First-principles data

At the PET-OMAD-S (machine-learned potential) level, GaMgSc (#62) shows an atomic volume of 19.6 A^3/atom. According to PET-OMat-S (machine-learned potential), Cr2V (#63) has an atomic volume of 12.1 A^3/atom. At the HSE level, aluminium nitride (#136) shows an atomic volume of 10.8 A^3/atom. As measured, AlN (P63mc) has a volume of 10.43 Å³/atom (diffraction). According to HSEsol, dinickel silicide (#139) has an atomic volume of 11.7 A^3/atom. In the lab, Ni2Si (P63/mmc) shows a volume of 10.51 Å³/atom (diffraction). At the rVV10 level, CSe3Ta3 (#148) shows an atomic volume of 19.0 A^3/atom. At the r²SCAN level, Co2Fe5NiPt2 (#99) shows an atomic volume of 12.5 A^3/atom. At the PET-OMat-S (machine-learned potential) level, Al9Co4Ni2 (#146) shows an atomic volume of 13.7 A^3/atom. At the SevenNet-0+D3(BJ) (machine-learned potential) level, Bi2S3Sb2Se3 (#26) shows an atomic volume of 24.8 A^3/atom. At the r²SCAN level, Co8InGaAl6 (Fmmm) shows an atomic volume of 11.7 A^3/atom. At the r²SCAN level, Ce2Ge2In (#127) (remark: doubtful) shows an atomic volume of 25.0 A^3/atom. In the lab, it shows a volume of 25.06 Å³/atom (diffraction). According to GGA-PBEsol, HfTi2Al2 (P4/mbm) has an atomic volume of 17.2 A^3/atom. According to HSE, Br2Cl4PtRa (#5) has an atomic volume of 30.6 A^3/atom. According to r²SCAN, BeMgP4Sn2 (#82) has an atomic volume of 22.3 A^3/atom. At the rVV10+U level, AsO6SbU (#8) shows an atomic volume of 15.0 A^3/atom. According to r²SCAN, SrMg2O3 (Immm) has an atomic volume of 12.2 A^3/atom. At the r²SCAN level, BaScAuS3 (Cmcm) shows an atomic volume of 22.9 A^3/atom. At the HSE level, Ag3PS2Te2 (#7) shows an atomic volume of 27.0 A^3/atom. At the r²SCAN+SOC level, AgCuLa2 (#123) shows an atomic volume of 25.9 A^3/atom. At the MACE-MPA-0 (machine-learned potential) level, Pd3AgO6 (Cmmm) shows an atomic volume of 12.0 A^3/atom. At the PET-MAD-S 1.6+D3(BJ) (machine-learned potential) level, F8MgSb2 (#12) shows an atomic volume of 13.9 A^3/atom. According to GGA-PBEsol, elemental manganese (#223) has an atomic volume of 10.4 A^3/atom. In experiments on Mn (I-43m), the volume is 12.20 Å³/atom (diffraction). According to PET-MAD-S 1.6 (machine-learned potential), scheelite-type yttrium orthoarsenate has an atomic volume of 11.7 A^3/atom. Measurements on YAsO4 (I41/amd) find a volume of 12.40 Å³/atom (diffraction). At the GGA-PBEsol level, MgCdZnTe3 (Imm2) shows an atomic volume of 31.7 A^3/atom. At the r²SCAN+rVV10 level, Ba2CoMn2NiP4 (#21) shows an atomic volume of 17.8 A^3/atom. At the GGA-PBEsol level, radium telluride (#225) shows an atomic volume of 45.6 A^3/atom. At the MACE-MPA-0 (machine-learned potential) level, moganite (silicon(IV) oxide) (#15) shows an atomic volume of 13.8 A^3/atom. When SiO2 (C2/c) is measured, the volume is 12.67 Å³/atom (298 K, diffraction). According to r²SCAN, Al4Co2Ir (#166) has an atomic volume of 13.4 A^3/atom. At the r²SCAN+rVV10 level, SrGeF6 (Fm-3m) shows an atomic volume of 18.4 A^3/atom. At the PET-OMAD-S (machine-learned potential) level, TaAg8 (I4/mmm) shows an atomic volume of 16.7 A^3/atom. According to MACE-MPA-0 (machine-learned potential), CdLi2Tl (#216) has an atomic volume of 20.2 A^3/atom. At the optB88-vdW level, CrV4W (#10) shows an atomic volume of 13.5 A^3/atom. According to MACE-MPA-0+D3(BJ) (machine-learned potential), As7Ga5In3Sb (#6) has an atomic volume of 25.7 A^3/atom.